CsTiP2S8 (Cc): theory against experiment

Volume. Calculations give 26.82 Å³/atom with r2SCAN+rVV10. In the lab it is 26.80 Å³/atom (220 K, diffraction).